First-principles data

Task: estimate the PBEsol result for rhombohedral NaOsO3 (space group R-3c, #167) (remark: without LO-TO splitting).
Answer: highest zone-center phonon 744 cm-1

Task: estimate the r2SCAN result for orthorhombic FrAuS (space group Cmcm, #63) (remark: without LO-TO splitting).
Answer: highest zone-center phonon 344 cm-1

Q: What does PBEsol give for BaIr2Ru (space group R3m) (on the lattice of BaIr2Ni) (remark: without LO-TO splitting)?
A: The highest zone-center phonon is 212 cm-1.

Task: estimate the LDA result for tetragonal Ag2ZnBr4 (space group I-4, #82) (remark: without LO-TO splitting).
Answer: highest zone-center phonon 226 cm-1

Q: What does PBEsol give for ScVN2 (space group R-3m) (remark: without LO-TO splitting)?
A: The highest zone-center phonon is 652 cm-1.

Q: What does PET-OMat-S (machine-learned potential) give for magnesium metasilicate ilmenite (remark: without LO-TO splitting)?
A: The highest zone-center phonon is 762 cm-1.
In experiments on MgSiO3 (R-3), the highest zone-centre phonon is 802 cm⁻¹ (powder, 293 K, Raman spectroscopy).

Q: What does SevenNet-l3i5 (machine-learned potential) give for cubic CaLiZrIn (space group F-43m, #216) (remark: without LO-TO splitting)?
A: The highest zone-center phonon is 233 cm-1.

Q: What does PBEsol give for BeZnTe2 (space group Pmn21) (-2.4% uniaxial strain along [001]) (remark: without LO-TO splitting)?
A: The highest zone-center phonon is 489 cm-1.

Task: estimate the PET-MAD-S 1.6 (machine-learned potential) result for tetragonal MgAg2SiSe4 (space group I-4, #82) (remark: without LO-TO splitting).
Answer: highest zone-center phonon 388 cm-1

Task: estimate the PBEsol result for monoclinic RuAlO4 (space group P21/c, #14) (remark: without LO-TO splitting).
Answer: highest zone-center phonon 747 cm-1

Q: What does PBEsol give for Mg4IrNiIn2 (space group P-6m2) (remark: without LO-TO splitting)?
A: The highest zone-center phonon is 302 cm-1.

Task: estimate the HSE06 result for cubic HfOsCoGa (space group F-43m, #216) (remark: without LO-TO splitting).
Answer: highest zone-center phonon 228 cm-1